We ran PET-OMAD-S (machine-learned potential) on GaHSiSr (P3m1) and found that its compression modulus is 52 GPa. We ran PBEsol on CaPd2P2 (Fmmm) and found that its compression modulus is 128 GPa. When BaF₄Pb (P4/mmm) is calculated with PET-OMAD-S (machine-learned potential), the compression modulus is 63 GPa. We ran PET-OMAD-S (machine-learned potential) on PtCu (P63/mmc) and found that its atomic volume is 15 Å^3/atom. When AlN₂Y (P3m1) ((0001) in-plane biaxial strain of -1.5%) is calculated with MACE-MPA-0+D3(BJ) (machine-learned potential), the strain energy is 4.635 meV per atom and the average in-plane stress (σ_xx + σ_yy)/2 (tensile > 0) is -3.724 GPa. When MgO₂Zn (P6̄m2) (+1% axial strain in the [11̄00] direction) is calculated with PBEsol, the lowest q = 0 optical phonon frequency ν_opt (minus sign if imaginary) is 194.8 cm^-1. When B2 AlRu (Pm3̄m) (+1.6% axial strain in the [110] direction) is calculated with revPBE, the calculated VBM–CBM gap is 0.0 eV. Experimentally, unstrained AlRu (Pm-3m) has a band gap of 0 eV (metallic, no gap). We ran PBEsol on Ba₂GeO₄ (I4/mmm) and found that its atomic volume is 15 Å^3/atom. We ran r²SCAN on B₂NP (P4̄m2) (+1.5% axial strain in the [001] direction) and found that its atomic volume is 9 Å^3/atom. We ran PET-OMAD-S (machine-learned potential) on O3-CoNaO₂ (R3̄m) (at 7.5 GPa) and found that its lattice thermal conductivity (κ_xx + κ_yy + κ_zz)/3 at 300 K is 41.78 W m⁻¹ K⁻¹, its κ_L (⊥ c, 300 K) is 54.93 W m⁻¹ K⁻¹, its phonon thermal conductivity along the c-axis at 300 K is 15.50 W m⁻¹ K⁻¹ and its lattice thermal conductivity (κ_xx + κ_yy + κ_zz)/3 at 300 K with one isotope per element is 41.81 W m⁻¹ K⁻¹. Measurements on CoNaO2 (R-3m) at ambient pressure find a thermal conductivity of 37 W/(m K) (in the basal plane, 300 K). We ran PBE on CO₃Zn (R3̄c) (keeping the CdCO₃ lattice) and found that its calculated minimum direct band gap is 3.091 eV. We ran r²SCAN on Ag₂AuSb (P3̄m1) and found that its formation energy from the elements is 0.1 eV atom⁻¹. We ran PBEsol on MoP (P-6m2) (+4.5% biaxial strain in the (10-10) plane) and found that its lowest q = 0 optical phonon frequency ν_opt (minus sign if imaginary) is 353.8 cm^-1, its electron-phonon coupling parameter is 0.352 and its electron mean free path at 300 K is 7.619 nm. We ran PBE on wurtzite MgSe ((0001) in-plane biaxial strain of -1%) and found that its electron effective mass m* is 0.20 m0. When RuTa₂W (P4/mmm) is calculated with LDA, the atomic volume is 16 Å^3/atom. We ran LDA on beta′-AlNi₂Ti and found that its C44 is 108.4 GPa, its Voigt-Reuss-Hill Poisson ratio ν_VRH is 0.333, its aggregate compressional wave velocity V_P is 6.659 km s⁻¹, its transverse sound velocity v_t of the polycrystalline aggregate is 3.330 km s⁻¹ and its elastic Debye temperature θ_D is 485.7 K. In experiments on it, the Debye temperature is 411 K (Heusler).